According to GGA-PBEsol, ZnCaBaTe<sub>3</sub> (Cmcm) has an energy of formation of -1.27 eV/atom.

According to TM, Al<sub>3</sub>GaN<sub>3</sub>P (Cm) (remark: doubtful) has a density of states within about 0.2 eV of the Fermi level of 0.038 states/eV per atom.

According to SevenNet-0 (machine-learned potential), Ca<sub>2</sub>GeO<sub>4</sub> (dicalcium germanate) (Pbam) has a volume of 12.3 Å³/atom. In the lab, Ca2GeO4 (Pnma) shows a volume of 14.46 Å³/atom (295 K, diffraction).

According to SevenNet-0 (machine-learned potential), TaNbCN (P-6m2) (remark: without LO-TO splitting) has a top optical phonon of 633 cm-1.

According to HSE, ZnMn<sub>3</sub>S<sub>2</sub>Te<sub>2</sub> (Pm) (sheared by +3.6% between the [001] and [010] axes) has a calculated band gap of 2.15 eV.

At the PET-OMAD-S (machine-learned potential) level, Ga4AlP4As (I-4m2) shows an energy of formation of -0.41 eV/atom.

At the PET-MAD-S 1.6 (machine-learned potential) level, YNbSi (P4/nmm) shows an elastic constant C11 of 109.0 GPa, an elastic constant C12 of 112.7 GPa, an elastic constant C13 of 51.14 GPa, an elastic constant C33 of 141.1 GPa and an elastic constant C44 of 48.81 GPa.

At the GGA-PBEsol level, KAgSbCl6 (C2) shows an energy of formation of -0.98 eV/atom.

According to SevenNet-0 (machine-learned potential), YSc3Cu4 (P4/mmm) has a volume of 18.1 Å³/atom.

According to r²SCAN, PtBaP (P-6m2) has a phonon-limited resistivity at 300 K of 45.6 μΩ cm.

At the MACE-MPA-0 (machine-learned potential) level, Pb<sub>7</sub>SnSi<sub>4</sub> (P1) shows an energy of formation of 0.24 eV/atom.

According to MACE-MPA-0 (machine-learned potential), IrTi<sub>5</sub> (Cmmm) has a shear modulus (Hill average) of 48.00 GPa, a Young's modulus (Hill average) of 129.4 GPa, a Poisson's ratio (Hill average) of 0.348, a longitudinal speed of sound in a polycrystal of 5.274 km/s, a transverse speed of sound in a polycrystal of 2.546 km/s and an elastic Debye temperature of 337.2 K.

According to MACE-MPA-0 (machine-learned potential), Au<sub>5</sub>Cr (P4/mmm) (remark: not the ground state) has a lowest optical phonon at the zone centre (negative if imaginary) of 41.92 cm⁻¹.

According to MACE-MPA-0 (machine-learned potential), Mg<sub>3</sub>CaH<sub>4</sub>N<sub>4</sub> (P2) (remark: without LO-TO splitting) has a top optical phonon of 3133 cm-1.

At the r²SCAN level, HfLa<sub>2</sub>BaO<sub>6</sub> (R3) shows a static permittivity of 19.3.

According to AM05, ZrSrSeO<sub>6</sub> (P312) has a calculated smallest direct gap of 2.162 eV.

According to HSE, Cs2Na2HgSb2 (R-3m) has a calculated band gap of 1.31 eV.

According to DFT-LDA, ordered In<sub>0.25</sub>Ga<sub>0.5</sub>Al<sub>0.25</sub>Sb (R3m) has a volume of 29.4 Å³/atom.

At the GGA-PBEsol level, NiCo<sub>3</sub> (P-6m2) shows a density of states within about 0.4 eV of the Fermi level of 1.008 states/eV per atom, a spin polarisation near the Fermi level of -57.94 % and a largest spin moment on one atom of 1.653 μB.

At the GGA-PBEsol level, MnB<sub>4</sub> (manganese tetraboride) (Pnnm) shows a lowest optical phonon at the zone centre (negative if imaginary) of 278.3 cm⁻¹.

According to GGA-PBEsol, Zr2N (P-3m1) has a density of states within about 0.2 eV of the Fermi level of 1.011 states/eV per atom, a mean Fermi velocity of 2.574 10⁵ m/s, a Drude plasma energy (mean over directions) of 4.056 eV, a Drude plasma energy (in the basal plane) of 3.946 eV, a Drude plasma energy (along c) of 4.266 eV and a resistivity times mean free path, ρλ (mean over directions) of 9.207 10⁻¹⁶ Ω m².

At the rVV10 level, the bismuth aluminum telluride Bi$_3$AlTe$_6$ (R3m, no. 160) shows a volume of 34.1 Å³/atom.

At the r²SCAN level, Ti3InZn2 (P4/mmm) shows a resistivity from phonons at 300 K (in the basal plane) of 30.68 μΩ cm, a resistivity from phonons at 300 K (along c) of 50.13 μΩ cm, an electron-phonon coupling constant λ of 0.388 and an electrons' mean free path at 300 K of 3.734 nm.

At the PET-OMAD-S (machine-learned potential) level, SnIrHfLi (F-43m) shows an energy of formation of -0.72 eV/atom.